Computed values

Task: estimate the PBEsol result for Ag2AuSn (space group P3m1, trigonal) (+1.5% biaxial strain parallel to (0001)).
Answer: atomic volume 19.0 A^3/atom

Task: estimate the PET-OMat-S (machine-learned potential) result for Hf2ZrSiO8 (space group I-4m2, tetragonal) (+1.5% biaxial strain parallel to (001)).
Answer: atomic volume 12.5 A^3/atom

Q: What does PBEsol give for ordered NiSi0.25Ge0.75 (space group Pm, monoclinic) (-0.75% biaxial strain parallel to (010))?
A: The atomic volume is 12.7 A^3/atom.

In experiments on La2CrO6 (C2/c), the volume is 14.26 Å³/atom (diffraction).
Q: What does MACE-MPA-0 (machine-learned potential) give for La2CrO6 (space group I-42m)?
A: The atomic volume is 16.2 A^3/atom.

Task: estimate the PBEsol result for WMoN2 (space group P-3m1).
Answer: atomic volume 9.9 A^3/atom

Q: What does AM05 give for ZrTi3O8 (space group P2) (at 15 GPa)?
A: The atomic volume is 9.5 A^3/atom.

In the lab, GaN (P63mc) shows a volume of 11.52 Å³/atom (diffraction).
Task: estimate the PET-MAD-S 1.6+D3(BJ) (machine-learned potential) result for gallium(III) nitride (GaN) (space group P6_3/mmc, hexagonal).
Answer: atomic volume 9.5 A^3/atom

Q: What does PET-OMAD-S (machine-learned potential) give for MgCdZn2O4 (space group Pm, monoclinic)?
A: The atomic volume is 12.8 A^3/atom.

Q: What does PBE give for ordered TiSe0.5S0.5 (space group Pmm2, orthorhombic) (+1.2% biaxial strain parallel to (010))?
A: The atomic volume is 16.4 A^3/atom.

Task: estimate the PBE result for LiPtCdGa (space group F-43m, cubic).
Answer: atomic volume 16.3 A^3/atom

As measured, TiS2 (C2/m) has a volume of 39.12 Å³/atom (diffraction).
Task: estimate the GFN1-xTB (tight binding) result for titanium(IV) sulfide (TiS2) (space group I-42d, tetragonal) (remark: doubtful: it relaxed to a cell whose proportions differ from the given one's by over 8%).
Answer: atomic volume 22.0 A^3/atom

Task: estimate the optB88-vdW result for NbSSe (space group R3m, rhombohedral).
Answer: atomic volume 21.4 A^3/atom

In experiments on LiF (Fm-3m) at ambient pressure, the volume is 8.17 Å³/atom (diffraction).
Task: estimate the PBE+D4 result for lithium fluoride (LiF) (space group F-43m, cubic) (pressurized to 6 GPa).
Answer: atomic volume 9.5 A^3/atom

Experimentally, NiSb (P63/mmc) has a volume of 17.22 Å³/atom (diffraction).
Task: estimate the PBE result for breithauptite (nickel antimonide).
Answer: atomic volume 17.5 A^3/atom

Experimentally, MgAl2O4 (Fd-3m) has a volume of 9.42 Å³/atom (diffraction).
Task: estimate the PET-OMat-S (machine-learned potential) result for magnesium aluminum oxide (MgAl2O4) (space group Imma, orthorhombic).
Answer: atomic volume 9.6 A^3/atom

Q: What does optB88-vdW give for SnZnO2 (space group P4mm, tetragonal)?
A: The atomic volume is 17.4 A^3/atom.

As measured, unstrained Mn3AgN (Pm-3m) has a volume of 12.99 Å³/atom (diffraction).
Q: What does PBEsol give for Mn3AgN (space group P-4m2, tetragonal) (-2% biaxial strain parallel to (001))?
A: The atomic volume is 11.3 A^3/atom.

Q: What does PBE give for CsKAu2 (space group P4/mmm)?
A: The atomic volume is 36.6 A^3/atom.

Task: estimate the PBE+D3(BJ) result for TiMo2ReS8 (space group P3m1, trigonal).
Answer: atomic volume 17.4 A^3/atom

Task: estimate the PBE result for Mn3Co3S8 (space group R-3m, rhombohedral) (+1.2% biaxial strain parallel to (0001)).
Answer: atomic volume 15.7 A^3/atom

Q: What does PBEsol give for Ba2ZrSnO6 (space group Fm-3m) (at 6 GPa)?
A: The atomic volume is 13.9 A^3/atom.

Q: What does LDA give for ordered AlP0.25Sb0.75 (space group Cmmm, orthorhombic)?
A: The atomic volume is 19.8 A^3/atom.

When unstrained NbNO (P21/c) is measured, the volume is 10.65 Å³/atom (diffraction).
Task: estimate the PBE result for NbNO (space group I4_1md, tetragonal) (uniaxially strained by -1% along [110]).
Answer: atomic volume 13.4 A^3/atom

Q: What does PBEsol+D3 give for Ga4Se3S (space group P3m1)?
A: The atomic volume is 23.0 A^3/atom.

Q: What does PBE give for AuCuSn8 (space group C222, orthorhombic) (+0.5% biaxial strain parallel to (001))?
A: The atomic volume is 25.5 A^3/atom.

Task: estimate the PBEsol result for Li4TaBiNb2O12 (space group R3, rhombohedral) (uniaxially strained by -3% along [0001]).
Answer: atomic volume 10.6 A^3/atom

Task: estimate the optB88-vdW result for PdNiAs (space group P-62m) (+1.2% uniaxial strain along [11-20]).
Answer: atomic volume 14.5 A^3/atom

Task: estimate the SevenNet-0 (machine-learned potential) result for ordered CoGe0.25Si0.75 (space group P2_1, monoclinic) (pressurized to 10 GPa).
Answer: atomic volume 10.7 A^3/atom

Experimentally, Ni20B6Sn3 (Fm-3m) has a volume of 10.26 Å³/atom (diffraction).
Q: What does r²SCAN give for Ni20B6Sn3 (space group Fm-3m)?
A: The atomic volume is 10.2 A^3/atom.

Q: What does PET-OMAD-S (machine-learned potential) give for TiNbRu4IrAl3 (space group Amm2, orthorhombic) (-1.5% biaxial strain parallel to (100))?
A: The atomic volume is 13.7 A^3/atom.

Task: estimate the MACE-MPA-0 (machine-learned potential) result for ScGa3O6 (space group R3, rhombohedral) (uniaxially strained by +0.75% along [11-20]).
Answer: atomic volume 10.5 A^3/atom

When Bi (R-3m) is measured, the volume is 35.38 Å³/atom (diffraction).
Task: estimate the PET-MAD-S 1.6 (machine-learned potential) result for simple cubic Bi (space group Pm-3m).
Answer: atomic volume 34.5 A^3/atom